Simulation summary

Compound	Symmetry	System	Theory	Remark	Result	experimental value
GePdTi	P-6m2	-	PET-OMat-S (machine-learned potential)	-	B0 139 GPa	-
ludlockite As₁₀Fe₄O₂₂Pb	-	+1% equibiaxial strain in (001), other strain components zero	r2SCAN+rVV10	not the ground state	min. optical phonon freq. at Γ (imag. as negative) 36.83 cm^-1	-
C₄H₁₆Cl₆N₂Pt	Immm	-0.8% strain applied along the [100] axis	WC	doubtful	conduction-band effective mass 2.59 m₀	-
SrMnSb2	P4/nmm	+1.5% biaxial strain in the (001) plane	SCAN+rVV10	-	maximum spin magnetic moment on a single atom 4.102 Bohr magnetons; strain energy 4.070 meV per atom; average in-plane stress (σxx + σyy)/2 (tensile > 0) 1.520 GPa	unstrained SrMnSb2 (orthorhombic Pnma): ordered moment = 4 μB (single crystal, for Mn, 80 K, single-crystal neutron diffraction)
AgCu₂	Cmcm	+4.5% shear deformation between [100] and [010]	DFT (LDA)	-	near-Fermi-level density of states (DOS, window half-width ≈ 0.2 eV) 0.302 states/eV per atom	-
Lu₅Ni₂Ru₄Y	I4/mmm	-	vdW-DF-cx	doubtful: it includes the strain energy of another functional's geometry	ΔEf -0.4 eV per atom	-
chalcopyrite copper aluminum ditelluride	-	-2.25% strain applied along the [001] axis	DFT-HSE06	-	conduction-band effective mass 0.14 m₀	-
NbAl3	Pm-3m	-	DFT-PBEsol	-	reflectivity R(λ = 589 nm) 52.90 %; refractive index n (λ = 589 nm) 2.002; imaginary part of the refractive index at 589 nm 2.827; refractive index n (λ = 193 nm) 1.584; imaginary part of the refractive index at 193 nm 3.048	-
CsLaPb2O6	P4/mmm	-	vdW-DF	doubtful: it includes the strain energy of another functional's geometry	ΔEf -1.7 eV per atom	-
moganite (silica)	-	+4.5% shear deformation between [010] and [001]	DFT-r2SCAN	-	hole effective mass (harmonic mean over directions) 3.179 m₀; strain energy 1.100 meV per atom; τ 0.620 GPa	-
AlBa₂OSr	P4/mmm	-	MACE-MPA-0 (machine-learned potential)	without LO-TO splitting	top zone-centre optical mode 205 cm^-1	-
PdTa	P4/nmm	-	DFT-r2SCAN	-	volume per atom 16 Å³ per atom	-
BiPPt₁₆	C2/m	-	DFT-PBEsol	-	average of the 12 shortest interatomic distances from the P site 2.783 Å	-
Cd₆Co	R-3	-	PBEsol+SOC	-	near-Fermi-level density of states (DOS, window half-width ≈ 0.2 eV) 0.574 states/eV per atom; maximum spin magnetic moment on a single atom 0.816 Bohr magnetons; max. abs. orbital moment on a single atom 0.121 Bohr magnetons	-
In7AlSb8	Amm2	-	r2SCAN0	-	computed band gap Eg 1.5 eV	-
Au₄GaNi	Cmmm	-	MACE-MPA-0 (machine-learned potential)	-	volume per atom 16 Å³ per atom	-
CrGaIrRu	R3m	-2% strain applied along the [1-100] axis	DFT-r2SCAN	-	strain energy 6.609 meV per atom; uniaxial stress (tension positive) -7.979 GPa	-
Ni₂Sn₃	P-3m1	-	MACE-MPA-0 (machine-learned potential)	-	volume per atom 19 Å³ per atom	-
GaIn₂Zr₃	P4/mmm	-2.25% strain applied along the [100] axis	DFT-r2SCAN	-	computed band gap Eg 0.0 eV	-
Ag₂CaGeS₃Se	P2₁	constrained to the SrAg₂GeS₃Se lattice	B1WC	-	computed band gap Eg 1.4 eV	-
MnS₂Se₄Ta₂	P3m1	-	mBEEF	doubtful: the cells may be in different spin or electronic states, so their differences needn't come from the stated change	net magnetization 0.5 μ_B/atom	-
Pt3SeS5	R3	-	WC	doubtful: it includes the strain energy of another functional's geometry	ΔEf -0.4 eV per atom	-
Al₂B₆Zn	P6/mmm	P6/mmm configuration, 50% heteroatomic pairs	DFT-PBEsol	-	computed band gap Eg 0.0 eV	-
Ni₃S₄Zn	P-43m	-	DFT-r2SCAN	-	volume per atom 17 Å³ per atom	-
TiNb2TaC4	P2/m	on the lattice of TiW2TaC4	DFT-PBEsol	-	near-Fermi-level density of states (DOS, window half-width ≈ 0.2 eV) 0.319 states/eV per atom	-
CuTaW₆	P4/mmm	-	DFT-PBEsol	without LO-TO splitting	top zone-centre optical mode 215 cm^-1	-
BiI₆InNa₂	R3	(0001) plane strained biaxially by +0.5%	DFT-HSE06	doubtful: the k-points may have missed a band edge, or a crossing of bands	conduction-band effective mass 0.80 m₀	-
GaNiPtRh	F-43m	(110) plane strained biaxially by +0.75%	PBEsol+DMFT	-	largest long-lived d-shell local moment in the paramagnetic state 0.645 Bohr magnetons; largest instantaneous d-electron local moment 1.180 Bohr magnetons; mass enhancement factor 2.223	-
AlCu₄InS₆	Cm	+1% strain applied along the [001] axis	DFT (LDA)	-	computed band gap Eg 0.0 eV	-
Ge₃Pb₃S₂Se₄	P-3m1	-	DFT-HSE06	doubtful	conduction-band effective mass 0.13 m₀	-
AgIn₄Ni₃	P4/mmm	P4/mmm configuration, 33% heteroatomic pairs	DFT-PBEsol	-	volume per atom 16 Å³ per atom	-
BS₂SeY₄	Imma	Imma configuration, 62% heteroatomic pairs	r2SCAN+SOC	doubtful: it includes the strain energy of another functional's geometry	ΔEf -1.8 eV per atom	-